BaLu2MnF10 in I4/mmm was studied in PBE+U, where its volume equals 13.2 Å³ per atom.
MoMn in Cmmm was studied in MACE-MPA-0 (machine-learned potential), where its volume equals 13.7 Å³ per atom.
Within PET-OMat-S (machine-learned potential), AgCrHfS4 in P2/m (under uniaxial strain of +1.6% in the [100] direction) is found to have a volume of 20.6 Å³ per atom.
TiVO4 in Pc (under uniaxial strain of -1.5% in the [010] direction) was studied in PET-OMat-S (machine-learned potential), where its volume equals 10.5 Å³ per atom.
Within MACE-MPA-0 (machine-learned potential), Ni2GeSi in P21 is found to have a volume of 12.1 Å³ per atom.
Within GGA-PBEsol, rutile-type zirconia in P4_2/mnm (-1.5% (001) biaxial strain) is found to have a volume of 12.5 Å³ per atom. Measurements on unstrained ZrO2 (P21/c) find a volume of 11.70 Å³/atom (diffraction).
CaB12Si in P4/mmm was studied in SevenNet-l3i5 (machine-learned potential), where its volume equals 10.1 Å³ per atom.
beta-antimony telluride was studied in PBE+D3(BJ), where its volume equals 30.8 Å³ per atom. Experiment gives Sb2Te3 (R-3m) a volume of 31.24 Å³/atom (diffraction).